Simulation summary

Compound & Symmetry & System & Theory & Remark & Result & measured \\
\hline
Ge3SeS2 & Ima2 & - & DFT (LDA) & doubtful: it includes the strain energy of another functional's geometry & E_form -0.32 eV per atom & - \\
HPbOI & C2/m & sheet, 3 layers & BEEF-vdW & - & calculated energy gap 2.21 eV & - \\
tetragonal SnCu3Pt4 & #139 & - & DFT-HSE06 & - & calculated energy gap 0.00 eV & - \\
cubic Pt(110) surface & #225 & d_slab = 9.7 Å & DFT-r2SCAN & - & vacuum work function 5.23 eV & work function 5.4 eV ((110) face) \\
monoclinic Cd2BaRb2Se4 & #12 & - & DFT-r2SCAN & - & m_e* 0.25 m₀ & - \\
rhombohedral GaGeSe & #166 & - & DFT (LDA) & - & volume per atom 23.3 A^3/atom & - \\
hexagonal BiGa3(0001) surface & #194 & d_slab = 11.5 Å & DFT (LDA) & doubtful: it includes the strain energy of another functional's geometry & specific surface energy 0.59 J m-2 & - \\
tetragonal Cu2SiSe4 & #121 & - & DFT-PBEsol & without LO-TO splitting & highest optical phonon frequency at Γ 393 cm⁻¹ & - \\
orthorhombic CuSc3 & #62 & - & DFT-r2SCAN & - & E_form -0.16 eV per atom & - \\
tetragonal Ho2SbO2 & #139 & - & DFT-r2SCAN & - & magnetization M 1.56 Bohr magnetons per atom & - \\
Zn4Cr & - & (110) surface slab, thickness ≈ 13 Å, indexed as {210} in the underlying cubic cell, Cd substituted for the outermost Zn & DFT-PBEsol & - & electronic DOS in a window of about ±0.2 eV centered on the Fermi energy 0.403 states/eV per atom; DOS spin polarization near E_F -9.16 % & - \\
SnAs & - & (100) film, about 8 Å thick, with Ga for the outermost Sn & DFT-PBEsol & - & vacuum work function 4.61 eV & - \\
tetragonal ZnPd6W & #123 & neutral tungsten vacancy (VW), periodic cell with 32 atoms & HSEsol & - & electronic DOS in a window of about ±0.4 eV centered on the Fermi energy 0.514 states/eV per atom & - \\
Y6Al2N & Fm-3m & neutral N vacancy, 36-atom cell & DFT-HSE06 & - & electronic DOS in a window of about ±0.4 eV centered on the Fermi energy 0.721 states/eV per atom & - \\
trigonal W2InRbO8 & #164 & - & DFT-r2SCAN & - & lattice constant a 5.875 Å; c lattice constant 7.580 Å & a = 5.84, c = 7.598 Å (diffraction) \\
orthorhombic RuV3(001) surface & #63 & d_slab = 8.4 Å & HSE03 & - & electronic DOS in a window of about ±0.2 eV centered on the Fermi energy 0.827 states/eV per atom & - \\